{"formula": "tetragonal Tl2PtCl4Br2(101) slab", "sg": "No. 139", "case": "11.4 Å film", "xc": "HSE06", "theoretical energy band gap [eV]": 2.7}
{"formula": "cubic MgLa2Al(110) slab", "sg": "No. 225", "case": "8.1 Å film", "xc": "HSE12s", "theoretical energy band gap [eV]": 0.0}
{"formula": "Au6AgIn2", "case": "(100) film, about 9 Å thick, with Cd for the outermost In", "xc": "HSEsol", "theoretical energy band gap [eV]": 0.0}
{"formula": "Au2SiO3", "sg": "Cc", "xc": "LDA", "remark": "doubtful: it relaxed to a cell whose proportions differ from the given one's by over 8%", "theoretical energy band gap [eV]": 1.1}
{"formula": "HfTiN2", "sg": "Pmmn", "case": "(010) surface, 6.6 Å film", "xc": "r2SCAN", "theoretical energy band gap [eV]": 0.0}
{"formula": "rhombohedral Ta5Mo2(0001) slab", "sg": "No. 166", "case": "19.5 Å film", "xc": "HISS", "theoretical energy band gap [eV]": 0.0}
{"formula": "tetragonal EuHBr (europium hydride bromide)", "sg": "No. 129", "case": "(100) slab, 4.1 Å film", "xc": "PBEsol", "theoretical energy band gap [eV]": 0.4}
{"formula": "ordered Hf0.5Zr0.5SnS4", "case": "(100) thin film, about 12 Å thick", "xc": "r2SCAN", "theoretical energy band gap [eV]": 0.7}
{"formula": "monoclinic ordered W0.2Mo0.8S0.8Se1.2", "sg": "No. 8", "case": "two-dimensional (2D) nanosheet, 2 layers", "xc": "HSE12", "theoretical energy band gap [eV]": 1.8}
{"formula": "gamma-copper iodide(110) slab", "case": "6.3 Å film", "xc": "HSE06", "theoretical energy band gap [eV]": 2.1, "expt.": "bulk CuI (F-43m): band gap 2.95 eV"}
{"formula": "Hf2CoNiSi2Ge2", "sg": "Pm", "xc": "HSE06", "theoretical energy band gap [eV]": 0.0}
{"formula": "monoclinic Co2AgCu2Al5(010) slab", "sg": "No. 8", "case": "8.0 Å film", "xc": "HSE06", "theoretical energy band gap [eV]": 0.0}
{"formula": "full-Heusler NbNi2Sn(110) slab", "case": "8.7 Å film", "xc": "HSE06", "theoretical energy band gap [eV]": 0.0, "expt.": "bulk NbNi2Sn (Fm-3m): band gap 0 eV (a metal, no gap)"}
{"formula": "trigonal Co2PtNiCu4(11-20) slab", "sg": "No. 156", "case": "5.1 Å film", "xc": "HSE06", "theoretical energy band gap [eV]": 0.0}
{"formula": "monoclinic MgPbSe2", "sg": "No. 12", "xc": "HSE06", "theoretical energy band gap [eV]": 1.5}
{"formula": "monoclinic Cd3Zn3S2Te3Se", "sg": "No. 6", "xc": "r2SCAN", "theoretical energy band gap [eV]": 1.0}